Pb6S3Se2Te (C2/m) / PBEsol / energy of formation: -0.50 eV per atom
stishovite (silicon dioxide) (P4<sub>2</sub>/mnm, No. 136), (1 0 0) facet, t<sub>film</sub> = 18.9 Å / LAK (remark: doubtful: it includes the strain energy of another functional's geometry) / surface energy: 1.31 J/m² [experiment: SiO2 (amorphous): mean surface energy 0.259 J/m² (296 K, surface enthalpy, dried precipitated silica gel, heat of solution calorimetry)]
SSeSn (C2/m, No. 12), two-dimensional structure, 2-layer slab / LDA / computed band gap: 0.68 eV [experiment: SSeSn (alloy, P-3m1): band gap 1.59 eV (nanostructure, diffuse reflectance)]
Mo3ReS8 (Pmm2), neutral S vacancy (V_S) (site 4 of 4), supercell of 24 atoms / LDA / density of states within about 0.4 eV of the Fermi level: 0.229 states/eV per atom